## tetragonal YC2 (space group I4/mmm), (001) surface, 9.2 Å film
MS0 results
calculated E_gap: 0.00 eV
observed: bulk YC2 (I4/mmm): band gap 0 eV (a metal, no gap)

## TiSi₄TaC₆ (space group P3m1, no. 156), point defect Ga_Si (site 1 of 4), 1 in 16
MACE-MPA-0 (machine-learned potential) results
substitution energy: 1.30 eV

## TmBi₂O₄Cl (space group P4/mmm, no. 123)
OFR2 results
N(E) within ~0.4 eV of E_F: 0.386 states/eV per atom
degree of spin polarisation around E_F: -99.82 %
maximum local spin moment: 1.821 μB

## Na₂BaSiSe₄ (space group I4̄2m, no. 121), point defect Se_Na×, 32-atom cell, from the pure elements
PBEsol results
formation enthalpy: 3.21 eV

## ordered Ge₁.₂₅Si₁.₇₅C (space group P1, no. 1), point defect Vac_Si× (site 1 of 7), 32-atom cell
LDA results
N(E) within ~0.4 eV of E_F: 0.155 states/eV per atom

## HfZrTaS₆ (space group P312, no. 149)
rVV10 results
lowest optical phonon frequency at Γ (imaginary shown as negative): 59.82 cm-1

## Ti₈Ru₅Ir (space group P1, no. 1)
PBEsol results
cell volume per atom: 14.4 Å³/atom

## ordered In₀.₆Ga₀.₄Te (space group C2/m, no. 12)
MACE-MPA-0 (machine-learned potential) results
cell volume per atom: 29.0 Å³/atom

## ordered Hf₀.₅Zr₀.₅N (space group P6̄m2, no. 187)
WC results
N(E) within ~0.4 eV of E_F: 0.259 states/eV per atom

## Sc₄NiCu₂Ga (space group R3̄m, no. 166), (112̄0) slab, 9.1 Å film
r2SCAN+rVV10 results
N(E) within ~0.2 eV of E_F: 0.676 states/eV per atom

## Li2SrAg2P2 (space group R-3m), (10-11) surface, 7.4 Å film
PET-MAD-S 1.6 (machine-learned potential) results
surface energy: 1.05 J/m²

## YZn₂Ga₂ (space group P4/nmm, no. 129), (1 0 0) slab, 8.1 Å film
SevenNet-0 (machine-learned potential) results
surface energy: 0.88 J/m²

## CoAg3C6N6 (space group P-31m), neutral N-on-C antisite, 32-atom cell, from the pure elements
HSE06 results
remark: doubtful: it includes the strain energy of another functional's geometry
formation enthalpy: 0.46 eV

## Ba2Rh3PdSb4 (space group C222)
r2SCAN+D3(BJ)-ATM results
N(E) within ~0.4 eV of E_F: 0.599 states/eV per atom

## CeN (space group Fm-3m), (110) surface, 5.3 Å film
r2SCAN results
surface energy: 2.01 J/m²

## AuBiO₂, thin film exposing the (001) face, about 12 Å thick (on the ordered crystal's own axes), with Sb for the outermost Bi
HSE06 results
ionization energy: 5.78 eV